Calculated properties

With r2SCAN meta-GGA, we obtain for L21 PbMnRh₂ a volume of 16.1 Å³/atom. Experiment gives it a volume of 15.41 Å³/atom (diffraction).
Calculations on SnWO4 in P213 with DD-RSH-CAM with spin-orbit coupling yield a calculated excess of the least direct gap over the band gap by DD-RSH-CAM of 0.00 eV.
Calculations on ordered Sr₀.₈Ca₀.₂O in I4/m with PBE0 yield a calculated least direct gap of 5.72 eV, a density of 4.75 g/cm³ and an energy above competing phases of 18 meV/atom.
Calculations on Sn₂Be₂AsP₃ in C2 (temperature: 300, mass of: As, mass: 31.0) with Boltzmann equation in r2SCAN+rVV10, with As's mass set to 31 yield a mean lattice thermal conductivity at 300 K by the Boltzmann equation in r2SCAN, with one element's mass changed of 30.41 W/(m K), a lattice thermal conductivity in its best direction at 300 K by the Boltzmann equation in r2SCAN, with one element's mass changed of 31.16 W/(m K), a lattice thermal conductivity in its worst direction at 300 K by the Boltzmann equation in r2SCAN, with one element's mass changed of 29.14 W/(m K), a ratio of the best direction's lattice thermal conductivity to the worst's at 300 K by the Boltzmann equation in r2SCAN, with one element's mass changed of 1.07, a mean lattice thermal conductivity with one isotope of each element at 300 K by the Boltzmann equation in r2SCAN, with one element's mass changed of 35.66 W/(m K) and a mean width of the phonons, as a share of their frequency, at 300 K by the Boltzmann equation in r2SCAN, with one element's mass changed of 0.30 %.